First-principles data

Crystal & Symmetry & Case & Functional & Remark & Result & lab value \\
\hline
half-Heusler ScPdSb & F-43m & - & DFT-PBE & doubtful: the gap is so narrow that the bands may be inverted & conduction-band effective mass 0.84 m_0 & - \\
In2GaAlO6 & Cm, #8 & uniaxial [010] strain of -1% & MACE-MPA-0+D3(BJ) (machine-learned potential) & - & atomic volume 12 Å3/atom & - \\
HfSn3Se8 & Pm-3m, #221 & - & DFT-PBEsol & - & formation enthalpy -0.3 eV per atom & - \\
HfPtSi & Pnma, #62 & biaxially strained by +1.5% in the (001) plane & AM05 & - & elastic strain energy 7.891 meV per atom; average in-plane normal stress (+ tensile, − compressive) 5.313 GPa & - \\
ordered Ge0.5Si0.5O2 & Cmmm, #65 & in the ZrSiO4 lattice & MACE-MPA-0 (machine-learned potential) & - & bulk modulus K 71 GPa & - \\
Pb2ZrHfO6 & Pmm2, #25 & biaxially strained by +2% in the (001) plane & DFT-PBEsol & - & elastic strain energy 8.483 meV per atom; average in-plane normal stress (+ tensile, − compressive) 5.023 GPa & - \\
La3Sc & Imm2, #44 & - & DFT (LDA) & doubtful: the average over energy may be far from the value at the Fermi level itself, and can even change the other way & D(E) averaged from about 0.2 eV below to about 0.2 eV above EF 1.847 states/eV per atom & - \\
Ta7W & Im-3m & +4.5% biaxial strain in the (001) plane & MACE-MPA-0 (machine-learned potential) & - & elastic strain energy 42.22 meV per atom; average in-plane normal stress (+ tensile, − compressive) 7.376 GPa & - \\
ZrSn2S6 & C2/m, #12 & biaxially strained by -2.25% in the (001) plane & SevenNet-0+D3(BJ) (machine-learned potential) & - & atomic volume 22 Å3/atom & - \\
HfVCSi & R3m, #160 & - & DFT-PBE & doubtful: it includes the strain energy of another functional's geometry & formation enthalpy -0.5 eV per atom & - \\
MgCuF4 & Cmmm, #65 & - & DFT-PBE & - & atomic volume 12 Å3/atom & - \\
alpha-Cr & - & under 3 GPa & DFT-PBEsol & - & atomic volume 11 Å3/atom & Cr (Im-3m) at ambient pressure: volume = 11.99 Å³/atom (diffraction) \\